Computed values

rock-salt lead(II) telluride (space group Fm-3m, No. 225) | PBEsol | average lattice thermal conductivity at 300 K: 2.551 W/(m K) | average lattice thermal conductivity of the isotopically pure crystal at 300 K: 2.562 W/(m K) [experiment: thermal conductivity 2.3 W/(m K) (NaCl type, 298 K, approximate)]
TlBiS2 (space group R-3m) | PET-MAD-S 1.6 (machine-learned potential) | average lattice thermal conductivity at 300 K: 1.035 W/(m K) | phonon thermal conductivity perpendicular to the c-axis at 300 K: 1.133 W/(m K) | c-axis component of the lattice thermal conductivity tensor at 300 K: 0.838 W/(m K) | average lattice thermal conductivity of the isotopically pure crystal at 300 K: 1.035 W/(m K) [experiment: thermal conductivity 0.875 W/(m K) (300 K)]
zinc-blende cadmium(II) selenide (space group F-43m, No. 216) | PET-MAD-S 1.6 (machine-learned potential) | average lattice thermal conductivity at 300 K: 9.677 W/(m K) | average lattice thermal conductivity of the isotopically pure crystal at 300 K: 10.00 W/(m K) [experiment: CdSe (P63mc): thermal conductivity 9 W/(m K) (295 K)]
3C-carborundum (space group F-43m, No. 216), -2% [001] uniaxial strain | PET-OMAD-S (machine-learned potential) | average lattice thermal conductivity at 300 K: 493.2 W/(m K) | phonon thermal conductivity perpendicular to the c-axis at 300 K: 502.2 W/(m K) | c-axis component of the lattice thermal conductivity tensor at 300 K: 475.1 W/(m K) | average lattice thermal conductivity of the isotopically pure crystal at 300 K: 577.8 W/(m K) [experiment: unstrained SiC (β (3C), F-43m): thermal conductivity 490 W/(m K) (single crystal, 300 K); unstrained SiC (β, F-43m): thermal conductivity 4.9 W/(cm K)]
magnesium cadmium selenide MgCd$_{2}$Se$_{3}$ (space group I-4m2, No. 119) | PET-OMat-S (machine-learned potential) | average lattice thermal conductivity at 300 K: 6.176 W/(m K) | phonon thermal conductivity perpendicular to the c-axis at 300 K: 6.731 W/(m K) | average lattice thermal conductivity of the isotopically pure crystal at 300 K: 6.317 W/(m K)
marcasite iron disulphide (space group Pnnm, No. 58) | PBEsol | average lattice thermal conductivity at 300 K: 67.67 W/(m K) | average lattice thermal conductivity of the isotopically pure crystal at 300 K: 73.56 W/(m K) [experiment: FeS2 (Pa-3): thermal conductivity 40 W/(m K) (polycrystal, 300 K)]
delafossite LaCuO2 (space group R-3m) | PBEsol (remark: doubtful) | average lattice thermal conductivity at 300 K: 14.48 W/(m K) | c-axis component of the lattice thermal conductivity tensor at 300 K: 18.42 W/(m K) | average lattice thermal conductivity of the isotopically pure crystal at 300 K: 14.54 W/(m K)
BeTe (space group F-43m) | PET-OMAD-S+D3(BJ) (machine-learned potential) | average lattice thermal conductivity at 300 K: 100.0 W/(m K) | average lattice thermal conductivity of the isotopically pure crystal at 300 K: 180.0 W/(m K)
cubic boron monophosphide | PET-OMat-S (machine-learned potential) | average lattice thermal conductivity at 300 K: 416.6 W/(m K) | average lattice thermal conductivity of the isotopically pure crystal at 300 K: 465.4 W/(m K) [experiment: thermal conductivity 4.6 W/(cm K) (zincblende)]
zinc-blende ZnS (space group F-43m) | PET-OMat-S (machine-learned potential) | average lattice thermal conductivity at 300 K: 34.24 W/(m K) | average lattice thermal conductivity of the isotopically pure crystal at 300 K: 37.80 W/(m K) [experiment: thermal conductivity 27 W/(m K) (300 K)]
zinc-blende Si$_{0.5}$Ge$_{0.5}$ (space group F-43m, No. 216) | PET-OMat-S (machine-learned potential) | average lattice thermal conductivity at 300 K: 114.8 W/(m K) | average lattice thermal conductivity of the isotopically pure crystal at 300 K: 160.6 W/(m K)
zinc-blende BeSe (space group F-43m) | PBEsol | average lattice thermal conductivity at 300 K: 110.0 W/(m K) | average lattice thermal conductivity of the isotopically pure crystal at 300 K: 268.5 W/(m K)
ordered In$_{0.5}$Al$_{0.5}$P (space group P-4m2, No. 115) | PET-OMAD-S (machine-learned potential) | average lattice thermal conductivity at 300 K: 23.32 W/(m K) | phonon thermal conductivity perpendicular to the c-axis at 300 K: 27.37 W/(m K) | c-axis component of the lattice thermal conductivity tensor at 300 K: 15.23 W/(m K) | average lattice thermal conductivity of the isotopically pure crystal at 300 K: 23.38 W/(m K)
InAl2P3 (space group I-4m2) | PET-OMAD-S (machine-learned potential) | average lattice thermal conductivity at 300 K: 27.80 W/(m K) | phonon thermal conductivity perpendicular to the c-axis at 300 K: 32.63 W/(m K) | average lattice thermal conductivity of the isotopically pure crystal at 300 K: 27.86 W/(m K)
beryllium zinc sulfide BeZnS$_{2}$ (space group P3m1, No. 156), +3% [0001] uniaxial strain | PET-OMAD-S (machine-learned potential) | average lattice thermal conductivity at 300 K: 28.68 W/(m K) | phonon thermal conductivity perpendicular to the c-axis at 300 K: 31.14 W/(m K) | c-axis component of the lattice thermal conductivity tensor at 300 K: 23.76 W/(m K) | average lattice thermal conductivity of the isotopically pure crystal at 300 K: 30.86 W/(m K)
α-AlF3 (space group R-3c), -3% biaxial strain in the (0001) plane | PET-OMat-S (machine-learned potential) | average lattice thermal conductivity at 300 K: 18.82 W/(m K) | phonon thermal conductivity perpendicular to the c-axis at 300 K: 16.32 W/(m K) | c-axis component of the lattice thermal conductivity tensor at 300 K: 23.84 W/(m K) | average lattice thermal conductivity of the isotopically pure crystal at 300 K: 18.82 W/(m K) [experiment: AlF3 (phase not stated): thermal conductivity 0.31 W/(m K) (cross-plane, 0.194-0.544 um film on sapphire)]